r²SCAN run on orthorhombic Mg2PdGa3 (space group Pmm2) finished: lattice constant a = 3.150 Å, lattice constant b = 4.375 Å, lattice constant c = 7.555 Å, density = 5.810 g/cm³, mean distance to the nearest neighbour = 2.624 Å
HISS run on chalcopyrite CdSnAs2 (space group I-42d), -1% biaxial strain in the (100) plane finished: theoretical smallest direct gap = 0.661 eV, energy relative to the unstrained cell = 1.494 meV/atom, mean in-plane stress, positive in tension = -0.854 GPa; vs measured: unstrained CdSnAs2 (chalcopyrite, I-42d): band gap 0.26 eV (0 K)
r²SCAN run on In3PAsSb (space group C222) finished: volume = 29.6 Å³/atom
optB88-vdW+U run on ZnIn2Se4 (space group P-42m) finished: elastic Debye temperature = 210.7 K
CHGNet 0.3.0 (machine-learned potential) run on orthorhombic ordered K0.5Rb0.5AgO2 (space group Amm2), external pressure of 2.5 GPa finished: volume = 18.4 Å³/atom
HISS run on rhombohedral ordered In0.8Al0.2N (space group R3m) finished: theoretical smallest direct gap = 1.769 eV
GGA-PBEsol run on orthorhombic Y2S2Se (space group Immm), shear strain of +4.5% between the [010] and [100] directions finished: lowest optical phonon at the zone centre (negative if imaginary) = 57.46 cm⁻¹
MACE-MPA-0 (machine-learned potential) run on MoSiC2 (space group P3m1) finished: energy of formation = 0.09 eV/atom
DFT-LDA run on cubic CrIr3 (space group Pm-3m) finished: density of states within about 0.4 eV of the Fermi level = 0.832 states/eV per atom, spin polarisation near the Fermi level = 31.68 %, largest spin moment on one atom = 1.400 μB
DFT-LDA run on Li2AuCl (space group Fm-3m) finished: volume = 16.6 Å³/atom
r²SCAN run on rhombohedral MgGaAlO4 (space group R3m) finished: energy of formation = -2.76 eV/atom
r2SCAN+D4 run on CuC2N2S2 (space group P-1) (remark: not the ground state) finished: largest spin moment on one atom = 0.536 μB; vs measured: ordered moment 0.3 μB (triclinic chain structure, for Cu, 1.4 K, powder neutron diffraction)